B20 CoSi (P2₁3, no. 198), -1% biaxial strain parallel to (001) / GFN1-xTB (tight binding) / lowest optical phonon at the zone centre (negative if imaginary) 166.8 cm⁻¹
L21 LaAg₂In, +2.25% biaxial strain parallel to (110) / MACE-MPA-0 (machine-learned potential) / volume 24 Å³/atom; vs experiment: unstrained LaAg2In (Fm-3m): volume = 22.90 Å³/atom (diffraction)